Simulation summary

Within GLLB-SC, HfAl2F8 (space group C2/m, No. 12) ((010) plane strained biaxially by +1%) (remark: doubtful) is found to have a harmonic mean of the directional hole effective masses of 2.754 m₀.
Fr2NiH4 (space group I4/mmm) was studied in r2SCAN+rVV10 (remark: doubtful), where its harmonic mean of the directional hole effective masses equals 6.819 m₀.
NaCd2InS4 (space group I-42m, No. 121) was studied in LMBJ, where its harmonic mean of the directional hole effective masses equals 0.822 m₀.
Within PBEsol, Mg2TeO5 (space group C2/c, No. 15) (remark: doubtful) is found to have a harmonic mean of the directional hole effective masses of 3.087 m₀.
Cd5Zn2STe6 (space group Cm, No. 8) was studied in r²SCAN, where its harmonic mean of the directional hole effective masses equals 0.236 m₀.
Within LAK, tantalum pentoxide (Ta2O5) (space group C2/m, No. 12) ((010) plane strained biaxially by -0.75%) is found to have a harmonic mean of the directional hole effective masses of 1.319 m₀.
Within TASK, C12H12S4 (space group P21/c) (at 4 GPa) is found to have a harmonic mean of the directional hole effective masses of 0.627 m₀.
beta-cesium lead bromide (under uniaxial strain of -3% in the [001] direction) was studied in r²SCAN, where its harmonic mean of the directional hole effective masses equals 0.211 m₀, its strain energy equals 5.428 meV/atom and its σ_uniaxial (tensile > 0) equals -1.453 GPa. In experiments on unstrained CsPbBr3 (Pnma), the hole mass is 0.24 m_e (single crystal, angle-resolved photoelectron spectroscopy).
CsSiN (space group P4/nmm, No. 129) was studied in PBEsol, where its harmonic mean of the directional hole effective masses equals 2.055 m₀.
BaTiS4 (space group C2/c, No. 15) (+2% equibiaxial strain in (100), other strain components zero) was studied in PBEsol (remark: doubtful), where its harmonic mean of the directional hole effective masses equals 1.063 m₀.
Within TASK, AlInTe3 (space group R3m, No. 160) is found to have a harmonic mean of the directional hole effective masses of 0.423 m₀.
Hf2TiSiO8 (space group P2/m) (at 3 GPa) was studied in r²SCAN, where its harmonic mean of the directional hole effective masses equals 1.837 m₀.
Within rMGGAC, Rb2CdGeO4 (space group I-4, No. 82) (remark: doubtful) is found to have a harmonic mean of the directional hole effective masses of 4.111 m₀.
Within OFR2, cubic strontium titanate (shear strain of +3% between the [001] and [110] directions) is found to have a harmonic mean of the directional hole effective masses of 1.140 m₀, a median optical excitation energy of 5.653 eV, a strain energy of 3.887 meV/atom and a shearing stress (τ) of 3.497 GPa.
BaAl2PbO6 (space group R-3, No. 148) was studied in PBEsol, where its harmonic mean of the directional hole effective masses equals 1.587 m₀.
Li2PdBr6 (space group R-3, No. 148) was studied in BEEF-vdW (remark: doubtful), where its harmonic mean of the directional hole effective masses equals 2.772 m₀.